First-principles data

When Al2MgSiN4 (Pmn21) is calculated with r²SCAN, the formation energy per atom is -1.50 eV/atom.
We ran r²SCAN on PdLuGe (P-62m) and found that its formation energy per atom is -0.98 eV/atom.
When Be2Si2AsP3 (C2) is calculated with derived from diffusion Monte Carlo on cohesion (with LDA's fixed nodes) and from the RPA on formation and cohesion (on r²SCAN's orbitals), the RPA underestimate of E_coh is 0.10 eV/atom.
When BiCl3 (Pnma) is calculated with r²SCAN+rVV10, the total magnetic moment per atom is 0.00 μB per atom.
We ran r²SCAN on Ba2BO3Br (P-3m1) and found that its bulk modulus is 48 GPa.
We ran GGA-PBEsol on Co3YB2 (P6/mmm) and found that its formation energy per atom is -0.56 eV/atom.
We ran GGA-PBEsol on Pd4Nb5As4 (I4/m) and found that its density ρ is 9.62 g/cm^3, its signed distance to the hull of all other phases (positive above) is 64 meV atom⁻¹ and its Fermi-level density of states is 0.47 per eV per atom.
When TiZr3O8 (Fmm2) is calculated with r²SCAN, the total magnetic moment per atom is 0.00 μB per atom.
We ran G0W0 with the Bethe-Salpeter equation (from r²SCAN) on WTiY2O8 (I-4) and found that its lowest zero-momentum exciton energy E_X (G0W0/BSE) is 4.29 eV and its calculated exciton binding energy included in the optical gap is 0.87 eV.
When the SnZnSbP (021) surface (Cc) is calculated with r²SCAN+rVV10, the surface formation energy is 0.68 J/m2.
We ran r²SCAN on AlNa2BO4 (I-4) and found that its total magnetic moment per atom is 0.00 μB per atom.
We ran r²SCAN on AlInAg2Se4 (I-4) and found that its shear elastic modulus is 15 GPa and its modulus of elasticity in tension is 42 GPa.
We ran r²SCAN+U+rVV10 on triclinic V2NiO6 and found that its density ρ is 4.42 g/cm^3 and its signed distance to the hull of all other phases (positive above) is -9 meV atom⁻¹.
We ran BEEF-vdW on FeMoP (Pnma) and found that its density ρ is 8.32 g/cm^3, its signed distance to the hull of all other phases (positive above) is -115 meV atom⁻¹ and its Fermi-level density of states is 0.85 per eV per atom.
We ran PBEsol+DMFT at 600 K with a fixed double counting on AlCo4Mn3 (Im-3m) (double counting: fixed, bands: pbesol, kelvin: 600) and found that its magnetic-ion contribution to the states at the poorer edge of the DMFT gap (0 if there is no gap or a wide band sets it) is 0.00 %.
When Mg5TeS4 (I4/mmm) is calculated with HSE, the calculated min. direct gap is 2.94 eV.
We ran HSE on In4Pb3O12 (P-1) and found that its calculated band gap is 1.34 eV.
When Mg5Se4S (I-4) is calculated with HSE, the calculated band gap is 3.75 eV.
We ran r²SCAN+rVV10 on PbTlSe2 (Pmmn) and found that its bulk modulus is 50 GPa.
We ran r²SCAN on the Os2Ge3 (111) surface (P-4c2) (remark: may be polar) and found that its surface formation energy is 1.99 J/m2.
We ran r²SCAN on the PtLaSi2 (110) surface (Cmcm) and found that its WF is 2.93 eV.
We ran r²SCAN+rVV10 on the Na2RbP (331) surface (Fm-3m) and found that its surface formation energy is 0.36 J/m2.
We ran r²SCAN on UO2F2 (R-3m) and found that its bulk modulus is 34 GPa.
When Fe3Ni12Ge (P4/mmm) is calculated with r²SCAN, the density ρ is 8.98 g/cm^3, the signed distance to the hull of all other phases (positive above) is 8 meV atom⁻¹, the atomization energy per atom is 4.76 eV/atom and the Fermi-level density of states is 0.59 per eV per atom.
When SnCs2Ge3O9 (P63/m) is calculated with HSE, the volume is 16.4 Å³/atom. In experiments on it, the volume is 16.06 Å³/atom (diffraction).
When SnCdAg2Te3S (P1) is calculated with r²SCAN, the density ρ is 5.70 g/cm^3, the signed distance to the hull of all other phases (positive above) is 19 meV atom⁻¹ and the atomization energy per atom is 2.78 eV/atom.
We ran HSEsol on MgK2SiSe4 (C2) and found that its calculated band gap is 3.42 eV.
We ran r²SCAN on the Ag2Pt (01-12) surface (P-3m1) and found that its WF is 4.53 eV.
When Au7Pd3 (C2/m) is calculated with r²SCAN, the shear elastic modulus is 30 GPa and the modulus of elasticity in tension is 84 GPa.
We ran r²SCAN+rVV10 on SiSe (Pnma) and found that its total magnetic moment per atom is 0.00 μB per atom.
We ran r²SCAN on the AlLiSi (311) surface (F-43m) and found that its surface formation energy is 1.16 J/m2.
We ran r²SCAN+rVV10 on LiSiBO4 (I-4) and found that its density ρ is 2.80 g/cm^3, its signed distance to the hull of all other phases (positive above) is -11 meV atom⁻¹ and its atomization energy per atom is 6.26 eV/atom.